Formula	Symmetry	System	Method	Calculated band gap [eV]	measured
Nb₂VN₃ (100)	Pmn2₁	8.7 Å thick	PBE	0.00	-
Sc₃In₂N₅ (010)	Immm	9.1 Å thick	PBEsol	1.22	-
thorium oxide selenide (100)	P4/nmm	8.0 Å thick	PBEsol	1.68	bulk ThOSe (P4/nmm): band gap = 1.65 eV (single crystal, single-crystal optical absorption)
periclase (magnesia)	-	-	PBE+D4	4.81	band gap = 7.83 eV (rock salt)